CoRh (P-6m2, No. 187), Ni(Co) center, 12.5% Ni-doped, under +2% (0001) epitaxial strain; DFT-PBE; mean density of states in a window of roughly ±0.4 eV centred on EF 1.237 states/eV per atom; spin polarisation near the Fermi level -13.74 %; total magnetic moment per cell 18.86 μ_B; largest atomic spin magnetic moment 1.930 μ_B
CuIrMo₆ (P4/mmm, No. 123), W(Mo) center (next to 4 Ir and 8 Mo), 8.33% W doping; DFT-PBE; mean density of states in a window of roughly ±0.4 eV centred on EF 0.844 states/eV per atom
CNb₂S₂, P(S) center in a sheet, 7.14% P doping; DFT-r2SCAN; mean density of states in a window of roughly ±0.4 eV centred on EF 0.279 states/eV per atom
TiVGe4 (F222); DFT-r2SCAN; mean density of states in a window of roughly ±0.4 eV centred on EF 0.435 states/eV per atom
cobalt (Fm-3m, No. 225); DFT-PBE; mean density of states in a window of roughly ±0.4 eV centred on EF 1.115 states/eV per atom; spin polarisation near the Fermi level -61.63 %; largest atomic spin magnetic moment 1.690 μ_B; vs lab value: Co (cubic close-packed (fcc), nanocrystalline, Fm-3m): ordered moment 1.8 μB (film, 21.6 nm, for Co, 300 K, SQUID magnetometry)
MoN₃Ti₂ (Immm, No. 71); DFT-PBEsol; mean density of states in a window of roughly ±0.4 eV centred on EF 0.444 states/eV per atom
ZrTiSe3Te (Pm); r2SCAN+D3(BJ); mean density of states in a window of roughly ±0.4 eV centred on EF 0.273 states/eV per atom
CoAgAl2 (P4/mmm), Zn substituting for Al, 1 in 16; DFT-PBEsol; mean density of states in a window of roughly ±0.4 eV centred on EF 0.385 states/eV per atom; spin polarisation near the Fermi level 7.90 %; total magnetic moment per cell 3.798 μ_B; largest atomic spin magnetic moment 0.512 μ_B
ordered Sn₀.₅Si₁.₅GeC (P3m1, No. 156); GFN1-xTB (tight binding); mean density of states in a window of roughly ±0.4 eV centred on EF 0.115 states/eV per atom
CsGa₄H₄Sr (P2/m, No. 10), neutral V(H) center (site 2 of 2), 40-site supercell; DFT-PBEsol; mean density of states in a window of roughly ±0.4 eV centred on EF 0.175 states/eV per atom
La6TiVO12 (P-62m); DFT-PBEsol; mean density of states in a window of roughly ±0.4 eV centred on EF 0.522 states/eV per atom; spin polarisation near the Fermi level 20.65 %; alloy formation enthalpy from the P-62m parent compounds La₃TiO₆ and La₃VO₆ -2.930 meV atom⁻¹
Co₃Pt (Cmmm, No. 65); DFT-PBEsol; mean density of states in a window of roughly ±0.4 eV centred on EF 1.149 states/eV per atom; spin polarisation near the Fermi level -60.12 %; largest atomic spin magnetic moment 1.833 μ_B